First-principles data

| compound | symmetry | system | observed | method | remark | result |
|---|---|---|---|---|---|---|
| Mo2Co | I4/mcm | (101) surface, 5.5 Å film | - | PBEsol | - | work function φ 4.61 eV |
| MoO3-II | P21/m | sheet, 3 layers | bulk MoO3 (orthorhombic alpha-MoO3, Pnma): band gap 3.2 eV | PBE0@PBE | - | calculated VBM–CBM gap 4.00 eV |
| Co₃Ge₅Ni₅Si₃ | Pm | - | - | r2SCAN | - | formation energy -0.29 eV atom⁻¹ |
| (112̄0)-oriented CoNi₂Si₆ surface | P3̄m1 | film thickness 5.7 Å | - | PET-OMat-S (machine-learned potential) | - | surface energy σ 1.44 J/m² |
| CuAu-ordered GaAlAs2 | P-4m2 | Sn substituting for Ga, 1 in 8 | - | PBEsol | - | calculated widest band gap in the vicinity of the Fermi level 0.741 eV; calculated E_gap (HOMO-LUMO) 0.000 eV |
| Sb2Se2Te | R3m | - | - | r²SCAN+D3(BJ) | doubtful: it includes the strain energy of another functional's geometry | formation energy -0.23 eV atom⁻¹ |
| ordered K₀.₅Na₀.₅H | P4/mmm | - | - | optB88-vdW | - | volume 18.5 Å3/atom |
| bismuth oxyselenide | I4/mmm | neutral Bi vacancy defect, supercell of 25 atoms | - | PBE | doubtful: the moment doesn't fit the electron count, so bands are partly filled on this k-mesh | net spin magnetic moment per cell 1.438 Bohr magnetons; maximum atom-resolved spin moment 0.205 Bohr magnetons |